LDA (VWN) run on Ge3Sn4 in P-3m1 finished: calculated band-gap energy = 0.0 eV
DFT-HSE06 run on Bi2SbS2 in C2/m, +4.5% biaxial strain in the (001) plane finished: volume per atom = 30 Å^3/atom
PET-OMat-S (machine-learned potential) run on Au2CuPbSe4 in I-42m finished: heat of formation = -0.1 eV per atom
r2SCAN+D3(BJ) run on CIN in R3m finished: volume per atom = 26 Å^3/atom
DFT-PBEsol run on W2GaC in P6_3/mmc (remark: without LO-TO splitting) finished: top zone-centre optical mode = 647 1/cm
DFT-r2SCAN run on Bi2SeO6 in Ccce finished: median ħω of optical transitions = 6.974 eV
DFT-r2SCAN run on EuCuSH in P4/nmm finished: highest spin magnetic moment among all atomic sites = 6.525 μ_B
SOGGA run on Rb3CrTe4 in I-43m, -1.5% isotropic strain within the (001) plane finished: N(E) within ~0.2 eV of EF = 0.505 states/eV per atom, DOS spin polarization near EF = 99.80 %, highest spin magnetic moment among all atomic sites = 1.411 μ_B, strain-induced change in total energy = 1.660 meV atom⁻¹, mean in-plane normal stress in the tension-positive convention = -0.462 GPa
DFT-PBEsol run on AcAuTeO6 in P312 (remark: doubtful: the cells may be in different spin or electronic states, so their differences needn't come from the stated change) finished: heat of formation = -1.5 eV per atom
DFT-HSE06 run on CsNiRhCl6 in P-31m finished: net magnetic moment μ = 0.2 μB per atom
DFT-PBEsol run on Al3Y3AgCuHg in P-6 finished: heat of formation = -0.5 eV per atom
DFT (LDA) run on Hf4MoGa in P4/mcc finished: N(E) within ~0.4 eV of EF = 0.973 states/eV per atom
DFT-HSE06 run on V3Si in I-4, same cell size and shape as Nb3Si finished: N(E) within ~0.4 eV of EF = 0.599 states/eV per atom
DFT-r2SCAN run on TiCr2VC2 in P6_3/mmc (remark: doubtful: it includes the strain energy of another functional's geometry) finished: heat of formation = -0.2 eV per atom
CHGNet 0.3.0 (machine-learned potential) run on B2 TiAu in Pm-3m, at 5 GPa finished: volume per atom = 17 Å^3/atom [observed: TiAu (Pm-3m) at ambient pressure: volume 17.23 Å³/atom (diffraction)]
DFT-PBEsol run on In7Te in Fm-3m, uniaxial strain ε = +1.5% along [110] (remark: doubtful: the k-mesh, or the interpolation on it, may be too coarse) finished: N(E) within ~0.2 eV of EF = 0.386 states/eV per atom, strain-induced change in total energy = 0.578 meV atom⁻¹, uniaxial stress σ (positive in tension) = 0.511 GPa
DFT-r2SCAN run on Co2Ga2Ge in P-3m1, +2% biaxial strain in the (0001) plane, other dimensions held finished: calculated band-gap energy = 0.0 eV
DFT-PBEsol run on Ca2TaO4 in I4/mmm finished: N(E) within ~0.2 eV of EF = 0.343 states/eV per atom
HLE17 run on LaTaN2O in P3_221 finished: direction-averaged hole mass mh (harmonic mean) = 1.277 m₀, median ħω of optical transitions = 4.201 eV
HSEsol run on Gd3Cd7 in Cmmm finished: N(E) within ~0.2 eV of EF = 0.394 states/eV per atom, DOS spin polarization near EF = -4.12 %, highest spin magnetic moment among all atomic sites = 7.309 μ_B
MACE-MPA-0 (machine-learned potential) run on CrAl3 in I4/mmm, uniaxial strain ε = -2% along [001] (remark: not the ground state) finished: strain-induced change in total energy = 2.015 meV atom⁻¹, uniaxial stress σ (positive in tension) = -2.200 GPa
EAM (force field) run on Ag5Cu4 in I4/mmm finished: C44 = 55.66 GPa, Poisson's ratio (Voigt–Reuss–Hill average) = 0.383, longitudinal sound velocity vl (polycrystalline) = 3.969 km s⁻¹, transverse sound velocity vt of the polycrystalline aggregate = 1.728 km s⁻¹, θD^el = 235.2 K
r2SCAN-L run on LaAg5Se4 in C2/m finished: heat of formation = -0.6 eV per atom
r2SCAN+D3(BJ) run on C11H7N in P2_1, +2.25% isotropic strain within the (001) plane finished: direction-averaged hole mass mh (harmonic mean) = 2.955 m₀